Computed values

Calculations on TaNbW5Mo (R3m) with DFT-r2SCAN yield a cell volume per atom of 16.4 Å^3/atom.

Calculations on EuRe2BSi (Cmcm) with PBE+U yield a cell volume per atom of 16.8 Å^3/atom.

With DFT (LDA), we obtain for SiGa (F-43m) a cell volume per atom of 21.1 Å^3/atom.

Calculations on MoCu5 (R-3c) (+3% biaxial strain in the (0001) plane) with PET-MAD-S 1.6 (machine-learned potential) yield a cell volume per atom of 12.8 Å^3/atom.

With PET-OMAD-S (machine-learned potential), we obtain for W3ReO12 (Im-3m) a cell volume per atom of 13.6 Å^3/atom.

With DFT-r2SCAN, we obtain for niobium phosphide (NbP) (I41md) (-1% biaxial strain in the (001) plane) a cell volume per atom of 15.8 Å^3/atom.

With MACE-MPA-0 (machine-learned potential), we obtain for TaWCrP3 (P3m1) a cell volume per atom of 14.0 Å^3/atom.

Calculations on Ta4WC5 (R-3m) with DFT-PBEsol yield a cell volume per atom of 10.8 Å^3/atom.

With DFT-PBEsol, we obtain for Mg2Co (P6222) a cell volume per atom of 16.6 Å^3/atom.

Calculations on Ti2Mo2CN3 (P3m1) (-1% uniaxial strain along [0001]) with DFT-PBE yield a cell volume per atom of 10.0 Å^3/atom.

Calculations on LaCu2Si (R-3m) with DFT-PBEsol yield a cell volume per atom of 17.9 Å^3/atom.

With DFT-PBEsol, we obtain for NiMoP2 (P63/mmc) a cell volume per atom of 13.2 Å^3/atom.

Calculations on hcp Ru (P63/mmc) with DFT-PBE yield a cell volume per atom of 13.7 Å^3/atom. As measured, it has a volume of 13.55 Å³/atom (diffraction).

Calculations on Mg5ZnO6 (C2/m) with rigid-ion Morse (force field) yield a cell volume per atom of 9.4 Å^3/atom.

With EAM (force field), we obtain for WCu (R-3m) a cell volume per atom of 15.1 Å^3/atom.

Calculations on AuSbTeSe (R3m) with PET-OMAD-S (machine-learned potential) yield a cell volume per atom of 24.2 Å^3/atom.

With DFT-PBE, we obtain for rock salt tin selenide a cell volume per atom of 27.8 Å^3/atom. Experiment gives SnSe (Fm-3m) a volume of 27.27 Å³/atom (diffraction).

With DFT-r2SCAN, we obtain for L12 AgAu3 (Pm-3m) a cell volume per atom of 17.4 Å^3/atom.

With DFT-PBEsol, we obtain for ordered In0.5Ga0.5Sb (P3m1) (at 4.5 GPa) a cell volume per atom of 29.1 Å^3/atom.

With EAM (force field), we obtain for TaW2 (Fmmm) (-2% uniaxial strain along [100]) a cell volume per atom of 16.3 Å^3/atom.

Calculations on CaMn4O8 (R-3m) (+1% biaxial strain in the (0001) plane) with SevenNet-0 (machine-learned potential) yield a cell volume per atom of 13.6 Å^3/atom.

Calculations on CuAu-I-type GaAs0.5Sb0.5 with MACE-MPA-0 (machine-learned potential) yield a cell volume per atom of 26.7 Å^3/atom.

Calculations on LiReSbBi (I4/mmm) with DFT-PBEsol yield a cell volume per atom of 21.3 Å^3/atom.

With DFT-PBE, we obtain for In2AlAs3 (P3m1) (-2.4% uniaxial strain along [11-20]) a cell volume per atom of 27.3 Å^3/atom.